{"formula": "RbPbI2Br", "sg": "Pmmm", "case": "at 3 GPa", "xc": "optB88-vdW", "hole mass (harmonic mean over directions) [m_e]": 0.307}
{"formula": "Ti4C3N", "sg": "Pm-3m", "case": "+0.8% biaxial strain in the (001) plane", "xc": "GGA-PBEsol", "density [g/cm³]": 5.085, "mean distance to the nearest neighbour [Å]": 2.128, "shortest distance from N to its first shell of neighbours [Å]": 2.128, "longest distance from N to its first shell of neighbours [Å]": 2.152, "strain normal to the (001) plane [%]": -0.346}
{"formula": "rhombohedral arsenic triiodide (AsI3)", "sg": "R-3", "case": "ε_[1-100] = -0.8%, uniaxial", "xc": "r2SCAN+D3(BJ)", "lattice constant a [Å]": 7.152, "lattice constant c [Å]": 20.66, "density [g/cm³]": 4.935, "mean transverse strain [%]": 0.084, "measured": "unstrained AsI3 (D0_5, trigonal, R-3): a = 7.209, c = 21.449 Å; unstrained AsI3 (hexagonal, R-3): density 4.73 g/cm³ (298 K)"}
{"formula": "CaC2-type lutetium dicarbide", "xc": "GGA-PBEsol", "density of states within about 0.2 eV of the Fermi level [states/eV per atom]": 0.230, "mean Fermi velocity [10⁵ m/s]": 10.27}
{"formula": "Sn3PbO4", "sg": "Cm", "xc": "rev-vdW-DF2", "computed band gap [eV]": 1.37}
{"formula": "tetragonal In2SbAs", "sg": "P-4m2", "case": "(001) plane strained biaxially by +3%, remaining dimensions unchanged", "xc": "GGA-PBE", "mean distance to the nearest neighbour [Å]": 2.806, "shortest distance from Sb to its first shell of neighbours [Å]": 2.893, "longest distance from Sb to its first shell of neighbours [Å]": 2.893}
{"formula": "trigonal MoSn2S3Se3", "sg": "P3m1", "xc": "rev-vdW-DF2", "formation energy [eV/atom]": -0.39}
{"formula": "orthorhombic indium niobate (InNbO4)", "sg": "Cmmm", "case": "under biaxial strain of +1.2% in the (010) plane", "xc": "GGA-PBEsol", "volume [Å³/atom]": 12.5, "measured": "unstrained InNbO4 (P2/c): volume 11.96 Å³/atom (diffraction)"}
{"formula": "orthorhombic Ga4PAs2Sb", "sg": "Amm2", "case": "ε_[010] = -2%, uniaxial", "xc": "GFN1-xTB (tight binding)", "volume [Å³/atom]": 24.6}
{"formula": "wurtzite GaP", "sg": "P63mc", "xc": "GGA-PBE", "lowest optical phonon at the zone centre (negative if imaginary) [cm⁻¹]": 77.25}
{"formula": "Sr3GeTe", "sg": "P3m1", "xc": "GLLB-SC", "remark": "doubtful", "hole mass (harmonic mean over directions) [m_e]": 0.686}
{"formula": "CuTe", "sg": "Fm-3m", "xc": "LDA", "density of states within about 0.2 eV of the Fermi level [states/eV per atom]": 0.508, "mean Fermi velocity [10⁵ m/s]": 9.453, "shear modulus (Hill average) [GPa]": 30.12, "Young's modulus (Hill average) [GPa]": 81.42, "Poisson's ratio (Hill average)": 0.352, "longitudinal speed of sound in a polycrystal [km/s]": 4.028}
{"formula": "tetragonal Cs2AgYF6", "sg": "P4/mmm", "case": "P4/mmm-ordered, unlike-pair fraction 67%", "xc": "GGA-PBE", "volume [Å³/atom]": 21.3}
{"formula": "hexagonal Ta6BSi2", "sg": "P-62m", "xc": "GGA-PBEsol", "density of states at the Fermi level [states/eV per atom]": 0.980}
{"formula": "orthorhombic Ru3Pt", "sg": "Pmm2", "xc": "GGA-PBE", "volume [Å³/atom]": 14.2}
{"formula": "rhombohedral PtMnSTe", "sg": "R3m", "xc": "rev-vdW-DF2", "volume [Å³/atom]": 21.5}
{"formula": "tetragonal Hg3ZnTe4", "sg": "P-4m2", "xc": "AM05", "elastic constant C44 [GPa]": 22.69, "Poisson's ratio (Hill average)": 0.331, "longitudinal speed of sound in a polycrystal [km/s]": 2.966, "transverse speed of sound in a polycrystal [km/s]": 1.491, "elastic Debye temperature [K]": 153.3}
{"formula": "Sc3Al2N5", "sg": "Immm", "xc": "GGA-PBEsol", "volume [Å³/atom]": 10.2}
{"formula": "monoclinic Ge2SiC", "sg": "Cm", "case": "ε_[001] = +1.5%, uniaxial", "xc": "r²SCAN", "density of states within about 0.2 eV of the Fermi level [states/eV per atom]": 0.050, "energy relative to the unstrained cell [meV/atom]": 2.618, "uniaxial stress, positive in tension [GPa]": 3.354}
{"formula": "trigonal Cd4S3Se", "sg": "P3m1", "xc": "LDA", "computed smallest direct gap [eV]": 0.605}
{"formula": "orthorhombic H2Cd2SiO5", "sg": "Imm2", "xc": "r²SCAN", "volume [Å³/atom]": 14.0}
{"formula": "indium monosulfide (InS)", "case": "2D sheet, -2.4% uniaxial strain along the shortest lattice vector", "xc": "HSE", "electron affinity [eV]": 3.98}
{"formula": "hafnium disulfide (HfS2)", "case": "2D sheet, uniaxial Δa/a0 = +2% at fixed transverse dimensions, with a the shortest lattice vector", "xc": "GGA-PBE", "mean distance to the nearest neighbour [Å]": 2.553, "height between the outermost atoms [Å]": 2.857, "shortest distance from Hf to its first shell of neighbours [Å]": 2.553, "longest distance from Hf to its first shell of neighbours [Å]": 2.569}
{"formula": "NaBiTi2O6", "sg": "C2/m", "xc": "CHGNet 0.3.0 (machine-learned potential)", "volume [Å³/atom]": 15.9}
{"formula": "tetragonal CdHgS2", "sg": "P-4m2", "xc": "GGA-PBE", "lowest optical phonon at the zone centre (negative if imaginary) [cm⁻¹]": 33.04}
{"formula": "monoclinic LiBiCl4", "sg": "C2/m", "xc": "PBE+D3(BJ)", "shear modulus (Hill average) [GPa]": 8.49, "Young's modulus (Hill average) [GPa]": 21.54, "Poisson's ratio (Hill average)": 0.269}
{"formula": "orthorhombic sodium iron trifluoride (NaFeF3)", "sg": "Cmcm", "xc": "PBE+U", "net magnetic moment [μB/atom]": 0.80}
{"formula": "In2O3", "sg": "C2/m", "xc": "HSE06@PBE", "computed smallest direct gap [eV]": 2.498, "measured": "In2O3 (Ia-3): band gap 2.7 eV"}
{"formula": "Pb2HfNbO6", "sg": "P4/mmm", "xc": "LDA", "volume [Å³/atom]": 13.2}
{"formula": "zinc-blende AlP", "sg": "F-43m", "xc": "r²SCAN", "volume [Å³/atom]": 20.6}
{"formula": "rocksalt lead telluride", "sg": "Fm-3m", "case": "under biaxial strain of -1% in the (001) plane", "xc": "GW (G₀W₀@PBEsol)", "computed smallest direct gap [eV]": 1.008, "measured": "unstrained PbTe (rocksalt, Fm-3m): smallest direct gap 0.32 eV (300 K)"}
{"formula": "monoclinic Hf6ZrN7", "sg": "C2/m", "case": "(001) plane strained biaxially by +2.4%, remaining dimensions unchanged", "xc": "r²SCAN", "density of states within about 0.4 eV of the Fermi level [states/eV per atom]": 0.319, "energy relative to the unstrained cell [meV/atom]": 25.98, "mean in-plane stress, positive in tension [GPa]": 14.44}